HSE06 predicts that trigonal MgTiF₆ (P-31c) (+3% uniaxial strain along [0001]) has an a-axis lattice constant of 4.993 Å, a c of 9.477 Å, a calculated density of 3.022 g/cm³, an average nearest-neighbor distance of 1.891 Å, a shortest Mg–X distance (X in the first shell) of 2.011 Å and a largest Mg–ligand distance in the first coordination shell of 2.011 Å.

HSE06 predicts that LaYbH2O4 (Pm) (-1.6% biaxial strain in the (100) plane) has an a-axis lattice constant of 4.380 Å, a cell parameter along the b axis of 3.660 Å, a c of 6.048 Å, a calculated density of 6.804 g/cm³, an average nearest-neighbor distance of 1.617 Å and a shortest Yb–X distance (X in the first shell) of 2.225 Å.

r2SCAN gives monoclinic Pb₂Sn₂SeTe₃ (C2/m) an a-axis lattice constant of 14.93 Å, a cell parameter along the b axis of 4.504 Å, a c of 7.783 Å, a calculated density of 7.178 g/cm³, an average nearest-neighbor distance of 3.121 Å and a conventional-cell β of 99.98 degrees.

HSE06+D3 predicts that monoclinic YAlCl₆ (C2) has an a-axis lattice constant of 6.442 Å, a cell parameter along the b axis of 11.16 Å, a c of 6.411 Å, a calculated density of 2.516 g/cm³, an average nearest-neighbor distance of 2.369 Å and a conventional-cell β of 109.8 degrees.

r2SCAN predicts that tetragonal La₂CoNiCu₂Si₄ (P4mm) (-1.5% biaxial strain in the (110) plane) has an a-axis lattice constant of 4.119 Å, a c of 9.561 Å, a calculated density of 6.501 g/cm³, an average nearest-neighbor distance of 2.501 Å, a shortest Cu–X distance (X in the first shell) of 2.436 Å and a largest Cu–ligand distance in the first coordination shell of 2.463 Å.

r2SCAN gives tetragonal Ti₄PtGa (I422) an a-axis lattice constant of 6.258 Å, a c of 5.106 Å, a calculated density of 7.579 g/cm³, an average nearest-neighbor distance of 2.648 Å, a shortest Ti–X distance (X in the first shell) of 2.695 Å and a largest Ti–ligand distance in the first coordination shell of 2.707 Å.

r2SCAN gives tetragonal Y₄AuZn (P4/mmm) (+1.2% biaxial strain in the (001) plane) an a-axis lattice constant of 3.613 Å, a c of 12.50 Å, a calculated density of 6.288 g/cm³, an average nearest-neighbor distance of 3.083 Å, a shortest Zn–X distance (X in the first shell) of 3.072 Å and a largest Zn–ligand distance in the first coordination shell of 3.072 Å.

r2SCAN predicts that rhombohedral Pb₂TiBiSe₆ (R-3) (-2% biaxial strain in the (0001) plane) has an a-axis lattice constant of 7.178 Å, a c of 18.88 Å, a calculated density of 6.771 g/cm³, an average nearest-neighbor distance of 2.680 Å, a shortest Ti–X distance (X in the first shell) of 2.561 Å and a largest Ti–ligand distance in the first coordination shell of 2.561 Å.

r2SCAN predicts that tetragonal Hf₄MoSi₃ (I4/mcm) (+0.8% biaxial strain in the (110) plane) has an a-axis lattice constant of 10.31 Å, a c of 5.229 Å, a calculated density of 10.68 g/cm³, an average nearest-neighbor distance of 2.669 Å, a shortest Hf–X distance (X in the first shell) of 2.722 Å and a largest Hf–ligand distance in the first coordination shell of 3.408 Å.

r2SCAN gives rhombohedral Pt₃Cu₄ (R3m) (-1% biaxial strain in the (0001) plane) an a-axis lattice constant of 2.666 Å, a c of 45.17 Å, a calculated density of 15.04 g/cm³, an average nearest-neighbor distance of 2.584 Å, a shortest Pt–X distance (X in the first shell) of 2.637 Å and a largest Pt–ligand distance in the first coordination shell of 2.924 Å.

r2SCAN+D3(BJ) gives triclinic C₈H₁₂O₄ (P-1) (at 4 GPa) an a-axis lattice constant of 5.404 Å, a cell parameter along the b axis of 5.600 Å, a c of 5.919 Å, a calculated density of 1.738 g/cm³, an average nearest-neighbor distance of 1.116 Å and a shortest O–X distance (X in the first shell) of 0.973 Å.

In experiments on C6I6 (P21/c), a = 8.87, b = 4.29 Å (on the paper's own axes). HSE06+D3 gives hexaiodobenzene (C₆I₆) (-2.25% biaxial strain in the (001) plane) an a-axis lattice constant of 8.723 Å, a cell parameter along the b axis of 4.397 Å, a c of 18.13 Å, a calculated density of 4.418 g/cm³, an average nearest-neighbor distance of 1.745 Å and a shortest I–X distance (X in the first shell) of 2.087 Å.